Simulation summary

When a 2D sheet of In$_{3}$SbSe$_{6}$ (in the unit cell of Bi$_{3}$SbSe$_{6}$) is calculated with LDA, the hole eff. mass (directional harmonic avg.) is 0.541 m_e.

When cubic MnZrF$_{6}$ in Fm$\bar{3}$m is calculated with HSE06, the calculated E$_{g}$ is 5.67 eV.

When CdMgSSe in R3m is calculated with LDA, the elastic constant C$_{33}$ is 91.44 GPa and the elastic constant C$_{44}$ is 14.75 GPa.

We ran MACE-MPA-0 (machine-learned potential) on Co2PtNi in C2/m (+2.4% biaxial strain in the (001) plane) and found that its strain energy is 13.16 meV atom⁻¹ and its mean in-plane stress σ$_{∥}$ (positive = tensile) is 6.765 GPa.

When rhombohedral Bi$_{2}$Te$_{3}$ in R$\bar{3}$m is calculated with r²SCAN+rVV10, the calculated minimum direct energy gap is 0.662 eV. Measurements on Bi2Te3 (R-3m) find a smallest direct gap of 0.18 eV.

When TiPdZn2 in P4/mmm is calculated with SevenNet-0 (machine-learned potential) (remark: doubtful: it relaxed to a cell whose proportions differ from the given one's by over 8%; without LO-TO splitting), the top zone-centre optical mode is 186 1/cm.

We ran HSE06 on InCrO$_{3}$ in Pna2$_{1}$ (FM spin arrangement) and found that its maximum local spin moment is 2.916 Bohr magnetons. In the lab, InCrO3 (Pnma) shows an ordered moment of 2.5 μB (for Cr, at 1.5 K, by neutron diffraction, on a polycrystal).

When YP in Fm$\bar{3}$m is calculated with PBEsol, the mean atomic volume is 22.0 Å³/atom. Experiment gives it a volume of 22.69 Å³/atom (diffraction).

We ran PET-MAD-S 1.6 (machine-learned potential) on In2GaP2Bi in P3m1 and found that its wavenumber of the lowest-lying optical phonon at the Brillouin zone centre (negative if imaginary) is 40.09 1/cm.

When AgNiAsCl in R3m (+1.6% isotropic strain within the (0001) plane) is calculated with PBE, the mean atomic volume is 19.0 Å³/atom.

We ran PBE on Y$_{4}$As$_{3}$F$_{3}$ in P2/m and found that its mean atomic volume is 23.5 Å³/atom.

We ran PET-OMAD-S+D3(BJ) (machine-learned potential) on CuGaPCl in I2$_{1}$2$_{1}$2$_{1}$ (+1% isotropic strain within the (100) plane) and found that its strain energy is 0.827 meV atom⁻¹ and its mean in-plane stress σ$_{∥}$ (positive = tensile) is 0.645 GPa.

When FeCoNi in I4mm is calculated with EAM (force field), the mean atomic volume is 11.2 Å³/atom.

When TaNbW$_{2}$O$_{8}$ in Cmm2 (under biaxial strain of +2% in the (010) plane, other dimensions fixed) is calculated with r2SCAN (remark: doubtful: the cells may differ in a second way, such as a distortion that only some of them made, so their differences needn't come from the stated change), the N(E) within ~0.4 eV of E$_{F}$ is 0.357 states/eV per atom, the strain energy is 33.93 meV atom⁻¹ and the mean in-plane stress σ$_{∥}$ (positive = tensile) is 12.23 GPa.

We ran r2SCAN on Ca$_{2}$CoTe$_{3}$O$_{9}$ in P$\bar{1}$ and found that its maximum local spin moment is 2.670 Bohr magnetons.

When GeSnO3 in Amm2 is calculated with PBE, the electron effective mass is 0.36 m_e.

We ran LAK on MgPbO$_{2}$ in P4/nmm ([001] axis strained uniaxially by +1.6%) and found that its calculated minimum direct energy gap is 2.203 eV.

We ran PBEsol on 14H-SiC (pressure: 2.5 GPa) and found that its mean atomic volume is 10.2 Å³/atom. In experiments on SiC (P3m1) at ambient pressure, the volume is 10.35 Å³/atom (diffraction).

We ran PBEsol on Mg$_{2}$TiSiO$_{6}$ in R3 (remark: without LO-TO splitting) and found that its top zone-centre optical mode is 718 1/cm.

We ran PBEsol on Ru$_{2}$B$_{3}$ in P6$_{3}$/mmc and found that its N(E) within ~0.2 eV of E$_{F}$ is 0.204 states/eV per atom.

We ran PBE on KLaTi$_{2}$O$_{6}$ in Amm2 ([001] axis strained uniaxially by +2%) and found that its mean atomic volume is 12.5 Å³/atom.

When MgRuO3 in R-3 is calculated with rev-vdW-DF2 (remark: doubtful: the average over energy may be far from the value at the Fermi level itself, and can even change the other way), the N(E) within ~0.2 eV of E$_{F}$ is 0.727 states/eV per atom.

When Ge$_{2}$VSbTe$_{5}$ in P3m1 is calculated with LDA, the N(E) within ~0.2 eV of E$_{F}$ is 0.452 states/eV per atom, the spin polarization around the Fermi energy is 91.21 % and the maximum local spin moment is 2.081 Bohr magnetons.

When NiSbTe$_{4}$ in P2/m ([100] axis strained uniaxially by -0.8%) is calculated with PBE+D3(BJ), the mean atomic volume is 25.8 Å³/atom.